Simulation summary

With DFT (LDA), we obtain for MgAl₂ [#164] (constrained to the CdAl₂ lattice) (remark: without LO-TO splitting) a highest Γ-point phonon frequency of 259 cm-1.
With rSCAN, we obtain for Tl3ClBr2 [P-6m2] (+2.4% biaxial strain in the (0001) plane, other dimensions held) an electron effective mass m* of 0.31 m_0.
Calculations on BaZrTe₃ [#194] with PET-OMat-S (machine-learned potential) yield an average volume per atom of 35.1 Å³ per atom.
Calculations on PdAgCuSb [#156] with LAK yield a density of states N(E) averaged over approximately EF ± 0.2 eV of 0.380 states/eV per atom.
With DFT-PBE, we obtain for a sheet of CaH2O2 (+0.75% biaxial strain in its plane) (remark: without LO-TO splitting) a highest Γ-point phonon frequency of 3792 cm-1.
With PET-OMat-S (machine-learned potential), we obtain for Nb₂Si₃C₃Sn₂ [#160] (remark: without LO-TO splitting) a highest Γ-point phonon frequency of 874 cm-1.
With rigid-ion Morse (force field), we obtain for ordered Ge₀.₂₅Si₀.₇₅O₂ [#150] (P321 atomic arrangement with 50% mixed pairs) an average volume per atom of 17.6 Å³ per atom.
Calculations on PdSn [Pnma] (-0.5% biaxial strain in the (010) plane) with MACE-MPA-0 (machine-learned potential) yield an average volume per atom of 19.9 Å³ per atom. In the lab, unstrained PdSn (Pnma) shows a volume of 18.74 Å³/atom (diffraction).
With PBE+D3(BJ), we obtain for lithium metathioborate [#156] a theoretical electronic band gap of 0.83 eV.
Calculations on CoZnO₂ [#156] (AFM, alternating (0001) planes) with DFT-PBEsol yield a crystallographic density Dx of 5.624 g cm⁻³ and a ⟨dNN⟩ of 1.952 angstrom.
With DFT-PBE, we obtain for MnFe₂PdNi₈ [#99] (uniaxial strain ∥ [001]: -0.75%) a net magnetic moment μ of 1.20 μ_B/atom.
With DFT-PBE, we obtain for Sr₂TiNbSe₆ [#164] a minimum optical phonon frequency ω_min at the Γ point (imaginary modes negative) of -82.16 cm-1.
With DFT-r2SCAN, we obtain for ordered Si₀.₅Ge₀.₂₅Sn₀.₂₅ [#160] (uniaxial strain ∥ [11̄00]: +2.4%) (remark: doubtful: differences from other cells or methods may come from unequal k-meshes, smearings or other settings; without LO-TO splitting) a highest Γ-point phonon frequency of 385 cm-1.
Calculations on W₂CrAlN₂ [#99] with SevenNet-0 (machine-learned potential) (remark: doubtful: it relaxed to a cell whose proportions differ from the given one's by over 8%) yield an average volume per atom of 10.7 Å³ per atom.
Calculations on CsSnI₂Br [#74] (C2/m configuration) with DFT-PBE yield a direction-averaged hole mass mh (harmonic mean) of 0.063 m_0, a GH of 8.18 GPa, a polycrystalline Young's modulus (Hill) of 21.02 GPa, a highest zone-center phonon frequency of the computed cell of 124.1 cm-1, a Poisson's ratio νH in the Hill approximation of 0.285 and a longitudinal wave speed cL in a polycrystal of 2.577 km/s.
Calculations on CoFe [Cmmm] (+4.5% uniaxial strain along [100], other dimensions held) with DFT-PBEsol yield a net magnetic moment μ of 2.20 μ_B/atom. In experiments on unstrained CoFe (Pm-3m), the saturation moment per atom is 2.42 μB (ordered alloy).
With Stillinger-Weber (force field), we obtain for ordered Cd₀.₅Hg₀.₅S₀.₇₅Se₀.₂₅ [#156] (+2% biaxial strain in (101̄0), no Poisson relaxation) a minimum optical phonon frequency ω_min at the Γ point (imaginary modes negative) of 43.27 cm-1.
With DFT-PBEsol, we obtain for calcium metatantalate [#136] a theoretical electronic band gap of 2.70 eV. In experiments on CaTa2O6 (phase not stated), the band gap is 4.0 eV.
With PET-MAD-S 1.6 (machine-learned potential), we obtain for ordered Ge₀.₅Si₂.₅N₄ [#6] an enthalpy of formation of -1.11 eV/atom.
Calculations on rock-salt lead(II) selenide [#225] (R3m starting geometry) with PW91 (remark: doubtful: it includes the strain energy of another functional's geometry) yield an energy per atom referenced to the Cmcm structure of -57.18 meV per atom.
With DFT-r2SCAN, we obtain for ordered Mg₀.₅Cd₀.₅Se₀.₇₅Te₀.₂₅ [#156] an average volume per atom of 29.3 Å³ per atom.
With DFT-PBEsol, we obtain for SnGe3Si12 [Cm] (+0.8% biaxial strain in the (100) plane) a lattice constant a of 17.04 angstrom, a b lattice parameter of 3.952 angstrom, a c lattice constant of 13.10 angstrom, a crystallographic density Dx of 3.253 g cm⁻³, a ⟨dNN⟩ of 2.379 angstrom and a shortest center-to-vertex distance in the Ge coordination polyhedron of 2.383 angstrom.
With vdW-DF-C09, we obtain for KLi₂AuO₂ [#1] (remark: doubtful: it relaxed to a cell whose proportions differ from the given one's by over 8%) a direction-averaged hole mass mh (harmonic mean) of 3.049 m_0 and a ΔE vs. I4mm order of 54.52 meV per atom.
With CHGNet 0.3.0 (machine-learned potential), we obtain for Li₂NbBiSe₆ [#148] (6 GPa) an average volume per atom of 21.1 Å³ per atom.
With SevenNet-l3i5 (machine-learned potential), we obtain for ZnAl6SnN8 [Pm] (-1.5% uniaxial strain along [010]) a strain energy of 2.039 meV per atom and an applied uniaxial stress (σ > 0 for tension) of -3.863 GPa.
With DFT-PBE, we obtain for BaGeO₂S [#123] (10 GPa) a lattice constant a of 4.038 angstrom, a c lattice constant of 4.558 angstrom, a crystallographic density Dx of 6.122 g cm⁻³, a ⟨dNN⟩ of 2.238 angstrom and a ⟨d⟩ from the Ge site to its 4 NNs of 2.019 angstrom.
Calculations on ordered PbS₀.₅Se₀.₅ [#166] with DFT-HSE06 yield a theoretical direct gap Eg,dir of 0.730 eV. Measurements on PbS0.5Se0.5 (alloy, Fm-3m) find a band gap of 0.33 eV (300 K).
With DFT-PBE, we obtain for ordered Rb₃Ga₀.₅Al₀.₅O₃ [#8] an enthalpy of formation of -1.73 eV/atom.
Calculations on hexagonal YFO [#194] (FM) with DFT-r2SCAN yield a lattice constant a of 3.545 angstrom, a c lattice constant of 11.62 angstrom, a crystallographic density Dx of 5.062 g cm⁻³ and a ⟨dNN⟩ of 2.014 angstrom. Experimentally, YFeO3 (P63/mmc) has a = 3.51, c = 11.759 Å (Rietveld refinement of powder diffraction). Experimentally, YFeO3 (perovskite, Pnma) has a density of 5.667 g/cm³ (from unit-cell volume).
With DFT-r2SCAN, we obtain for HgMn₆VO₁₂ [#2] a maximum site-projected spin moment of 3.870 μ_B.
With DFT-PBEsol, we obtain for Nb₂W₃C₂N₃ [#6] (+2% (010) biaxial strain) a density of states N(E) averaged over approximately EF ± 0.2 eV of 0.167 states/eV per atom.
With HSEsol, we obtain for TiNiSi [F-43m] (+1.6% uniaxial strain along [111]) a theoretical direct gap Eg,dir of 1.660 eV.